DFT results

GGA-PBEsol predicts that Al1 Na1 Si1 (P4/nmm, #129) (remark: without LO-TO splitting) has a highest zone-center phonon frequency of 400 cm-1.
MACE-MPA-0 (machine-learned potential) gives Mo1 Ni1 P2 (P63/mmc, #194) (uniaxial [0001] strain of +1.2%) (remark: without LO-TO splitting) a highest zone-center phonon frequency of 291 cm-1.
SevenNet-l3i5 (machine-learned potential) predicts that HfNbO4 (Pc) (remark: without LO-TO splitting) has a highest zone-center phonon frequency of 637 cm-1.
PET-OMat-S (machine-learned potential) gives ordered TiNbSi1.25Ge0.75 (Pm, #6) (remark: without LO-TO splitting) a highest zone-center phonon frequency of 388 cm-1.
GGA-PBEsol predicts that Cl1 Cu1 Lu1 N1 (P3m1, #156) (remark: without LO-TO splitting) has a highest zone-center phonon frequency of 637 cm-1.
MACE-MPA-0 (machine-learned potential) gives In3PAs2 (Pmm2) (+2% biaxial strain in the (001) plane) (remark: without LO-TO splitting) a highest zone-center phonon frequency of 306 cm-1.
GGA-PBE gives tetragonal SiS2 (I-42d) (remark: without LO-TO splitting) a highest zone-center phonon frequency of 532 cm-1. In experiments on SiS2 (bulk chain structure of edge-sharing tetrahedra, Ibam), the highest zone-centre phonon is 630 cm⁻¹ (Raman).
PET-MAD-S 1.6 (machine-learned potential) gives Cu1 Pt3 (Pmmm, #47) (under 10 GPa) (remark: without LO-TO splitting) a highest zone-center phonon frequency of 224 cm-1.
SevenNet-l3i5 (machine-learned potential) gives Ge1 O6 Zr2 (C2, #5) (remark: doubtful; without LO-TO splitting) a highest zone-center phonon frequency of 942 cm-1.
GGA-PBE gives a freestanding sheet of Ge1 S1 Se1 (remark: without LO-TO splitting) a highest zone-center phonon frequency of 353 cm-1.
MACE-MPA-0 (machine-learned potential) gives ordered Ge0.5Sn0.5TiO3 (P4/mmm, #123) (remark: without LO-TO splitting) a highest zone-center phonon frequency of 689 cm-1.
GGA-PBE predicts that Al2 As1 In1 P2 (P3m1, #156) (remark: without LO-TO splitting) has a highest zone-center phonon frequency of 409 cm-1.
PET-OMat-S (machine-learned potential) predicts that In2 Mn1 Sr1 (P4/nmm, #129) (remark: doubtful: it relaxed to a cell whose proportions differ from the given one's by over 8%; without LO-TO splitting) has a highest zone-center phonon frequency of 178 cm-1.
PET-OMAD-S (machine-learned potential) predicts that Ag2 Cd1 (I4/mmm, #139) (remark: without LO-TO splitting) has a highest zone-center phonon frequency of 138 cm-1.
GGA-PBEsol predicts that tetragonal PtS ((001) plane strained biaxially by +2%, remaining dimensions unchanged) (remark: without LO-TO splitting) has a highest zone-center phonon frequency of 452 cm-1.
SevenNet-l3i5 (machine-learned potential) gives Al1 Gd2 O6 Ti1 (Fm-3m, #225) (remark: without LO-TO splitting) a highest zone-center phonon frequency of 851 cm-1.